[anisotropic Eliashberg theory in PBEsol] Nb2CS MAX phase in P63/mmc: superconducting temperature by anisotropic Eliashberg theory = 5.2 K; vs expt.: superconducting temperature 5 K (C content 0.8-1)
[anisotropic Eliashberg theory in PBEsol] AsTe in Fm-3m: superconducting temperature by anisotropic Eliashberg theory = 6.5 K
[anisotropic Eliashberg theory in PBEsol] LaCuSb2 in P4/nmm: superconducting temperature by anisotropic Eliashberg theory = 0.6 K; vs expt.: superconducting temperature 1 K (by resistivity, magnetisation and heat capacity, on a single crystal)
[anisotropic Eliashberg theory in PBEsol] Pd7AuAs2 in I4/mmm: superconducting temperature by anisotropic Eliashberg theory = 0.0 K